Simulation summary

When MgAg2GeO4 (I-4) is calculated with HSE06, the theoretical band gap is 2.0 eV. When Ti3MoGa2 (P-3m1) is calculated with r2SCAN, the density is 6.74 g/cm³, the energy above competing phases is -45 meV/atom, the cohesive energy is 4.72 eV/atom and the states at Fermi level is 0.44 per eV per atom. We ran r2SCAN, of the electrons alone, at long wavelengths on C4HN5 (P21/c) and found that its refractive index is 1.649 and its birefringence is 0.308. In the lab, VNaCs2O4 (P21/m) shows a volume of 20.14 Å³/atom (diffraction). We ran the RPA on the volume (on PBEsol's orbitals) on VNaCs2O4 (P21/m) and found that its volume by the RPA is 19.33 Å³ per atom. When the ordered Mg0.5Hg0.25Zn0.25S (102) surface (I-42m) is calculated with r2SCAN, the ionization energy is 6.5 eV. We ran r2SCAN+rVV10 on AlSiS (R-3m) and found that its shear modulus is 27 GPa and its Young's modulus is 66 GPa. We ran r2SCAN on Mg2Fe2O5 (Cmcm) and found that its largest atomic moment is 3.81 μB, its magnetisation is 0.00 T and its lead of parallel spins over the best other order is -75.4 meV per magnetic atom. We ran r2SCAN on PdMg2La (Cmcm) and found that its density is 5.13 g/cm³, its energy above competing phases is -29 meV/atom, its cohesive energy is 3.40 eV/atom and its states at Fermi level is 0.52 per eV per atom. We ran r2SCAN on the β-WB (111) surface and found that its work function is 4.8 eV. When Heusler InZrCu2 is calculated with r2SCAN, the net magnetic moment is 0.0 μB/atom. When Ir5Fe (Cmmm) is calculated with r2SCAN+rVV10, the net magnetic moment is 0.0 μB/atom. We ran r2SCAN+U on Fe3MgO5 (Cmcm) and found that its gain of the lowest order found, collinear or not, over the try's own is 0.0 meV per magnetic atom, its gain of a non-collinear order with the crystal held is 0.0 meV per magnetic atom, its gain of a non-collinear order over the lowest collinear one is 0.0 meV per magnetic atom, its gain of a non-coplanar order over the lowest flat or collinear one is 0.0 meV per magnetic atom, its lead of the lowest order, collinear or not, over parallel spins is 94 meV per magnetic atom and its magnetisation with spins free to turn is 0.00 T.